compound  space group  case  observed  theory  remark  result
CuNi2Co  No. 10  -2.4% [010] uniaxial strain  -  DFT (r2SCAN)  -  net magnetization 0.78 μB per atom
GaInY2O6  No. 146  +4.5% [1-100]/[0001] shear strain  -  PET-MAD-S 1.6 (machine-learned potential)  -  strain energy 5.435 meV atom⁻¹; shear stress σs 2.966 GPa
ordered In0.5Ga0.5P  No. 156  biaxially strained by +3% in the (0001) plane  unstrained In0.5Ga0.5P (alloy, F-43m): highest zone-centre phonon = 372 cm⁻¹ (infrared transmission)  DFT (PBE)  without LO-TO splitting  highest Γ-point phonon frequency 342 cm⁻¹
CrNiO4  No. 63  -1% [100] uniaxial strain  -  DFT (PBE)  -  maximum spin magnetic moment on a single atom 1.483 μ_B
YB3O6  No. 72  biaxially strained by -2.4% in the (100) plane  -  r2SCAN+SOC  -  conduction-band effective mass 0.89 m_e
CoNiBr4  -  sheet  -  WC  -  net magnetization 0.83 μB per atom
CdSnS2  -  2D form  -  DFT (PBEsol)  doubtful  electron affinity (EA) 4.03 eV
Sc3YLa2O9  No. 156  -  -  MACE-MPA-0 (machine-learned potential)  -  formation energy -3.49 eV atom⁻¹
LaScSi2O7  C2  +1.6% biaxial strain in the (010) plane  -  DFT (r2SCAN)  -  computed E_gap 5.08 eV
ordered W0.5Mo0.5S2  -  2D form, biaxial in-plane strain ε = +2%  -  DFT (LDA)  -  VBM depth below vacuum 6.02 eV
Al2MnMoHf2  No. 38  biaxially strained by +1% in the (010) plane  -  DFT (PBE)  -  net magnetization 0.21 μB per atom
NiFe2  No. 164  biaxially strained by -2% in the (0001) plane  -  PET-OMat-S (machine-learned potential)  -  atomic volume 11.1 A^3/atom
Ga3AlN4  P3m1  -  Al0.25Ga0.75N (alloy): optical gap = 4.2 eV (film, nanostructure, 10 K, approximate absorption edge, waveguide layer in GaN quantum dot heterostructure, photoluminescence excitation)  HSE06@PBE  -  computed E_gap 3.66 eV
RbO  No. 189  -  Rb2O2 (Immm): formation enthalpy = -472 kJ/mol (298 K)  DFT (PBEsol)  -  formation energy -1.03 eV atom⁻¹
Ta2Mo4Co7  R3m  -  -  DFT (r2SCAN)  -  net magnetization 0.89 μB per atom
InBN2  No. 51  -  -  rVV10  -  atomic volume 13.2 A^3/atom
YScInN3  P3m1  -  -  PBE0  -  computed E_gap 2.96 eV
Cu2NiMo2Ru3  No. 21  -  -  DFT (PBE)  -  DOS within ~0.2 eV of EF 0.974 states/eV per atom
AlYBN3  No. 156  -  -  GW (G0W0@PBE)  -  computed E_gap 2.48 eV
γ-MoC  No. 187  -  -  PET-OMAD-S (machine-learned potential)  -  atomic volume 10.2 A^3/atom
TaTiSi4  No. 22  -2.4% [100] uniaxial strain  -  MACE-MPA-0 (machine-learned potential)  -  strain energy 8.078 meV atom⁻¹; longitudinal stress in uniaxial tension (+) or compression (−) -7.562 GPa
Al2Ti4CN  No. 164  at 10 GPa  -  DFT (PBE)  -  density of states at the Fermi energy 0.461 states/eV per atom
Be2AsI  No. 156  -  -  r2SCAN+D3(BJ)  -  frequency of the lowest Γ-point optical mode (negative values denote imaginary frequencies) 57.46 cm⁻¹
PtBrCl  No. 9  biaxially strained by +1% in the (010) plane  -  rev-vdW-DF2  doubtful  directionally averaged hole effective mass (harmonic mean) 1.713 m_e